Simulation summary

With PET-OMAD, Reuss's bound at 300 K, on a structure that the potential relaxed and DFT didn't, we obtain for gallium antimonide-I a bulk modulus B0 of 47 GPa. When it is measured, the bulk modulus is 57 GPa (zincblende).

With BLYP, we obtain for orthorhombic SiP in Cmc21 (remark: it relaxed far from the starting structure) an enthalpy of formation of -0.2 eV atom⁻¹. In experiments on SiP (Cmc21), the formation enthalpy is -61.9 kJ/mol (298 K).

Calculations on Ag₄V₂O₇ (silver pyrovanadate) in Pbca with PBE+D3 (remark: it relaxed far from the starting structure) yield an enthalpy of formation of -1.3 eV atom⁻¹.

With BLYP, we obtain for α-lithium nitride an average volume per atom of 11 Å³/atom. Experiment gives it a volume of 11.36 Å³/atom (diffraction).

With DFT (PBE), we obtain for ScRh3 in Pm-3m a total magnetic moment per atom of 0.0 μB per atom.

Calculations on BiCu3S3 in P212121 with HSE06 hybrid DFT yield an enthalpy of formation of -0.3 eV atom⁻¹. As measured, it has a formation enthalpy of -210 kJ/mol, or -0.311 eV per atom (at 298 K, by electromotive force measurements).

Calculations on monoclinic tungsten dioxide with optB88-vdW yield an enthalpy of formation of -2.2 eV atom⁻¹. As measured, WO2 (P21/c) has a formation enthalpy of -589.5 kJ/mol, or -2.037 eV/atom (monoclinic, 298 K).

With HSE06 hybrid DFT, we obtain for zircon-type holmium phosphate an effective isotropic shear modulus μ of 68.6 GPa, an E_iso of 179 GPa, a polycrystalline Poisson's ratio ν of 0.303, a C11 of 278 GPa, a C12 of 30.2 GPa and a C13 of 101 GPa. In experiments on it, the Young's modulus is 170 GPa (polycrystal, 98% dense) and the Poisson's ratio is 0.299 (polycrystal, 98% dense).

With AM05, we obtain for osbornite (titanium nitride) a C33 of 649 GPa, a C44 of 172 GPa and a C66 of 172 GPa. Measurements on it find a C44 of 163 GPa (cubic).

Calculations on AuBe5-type ZrNi₅ in F4̄3m with revPBE yield a Zr spin magnetic moment ms of 0.03 μB and a Ni spin magnetic moment ms of 0.34 μB.

With BLYP, we obtain for farringtonite magnesium phosphate in P2₁/c a length of lattice vector a of 5.139 Å, a cell parameter along the b axis of 8.396 Å, a cell length c of 8.995 Å and a crystallographic angle β of 119.97 degrees. As measured, it has a = 5.07 Å (Weissenberg photographs, on the paper's own axes).

Calculations on FeAl₂O₄ (iron aluminate) in Fd3̄m with rev-vdW-DF2 yield a bulk modulus B0 of 192 GPa. As measured, it has a bulk modulus of 210.3 GPa (spinel, 298 K, adiabatic, ultrasonic pulse).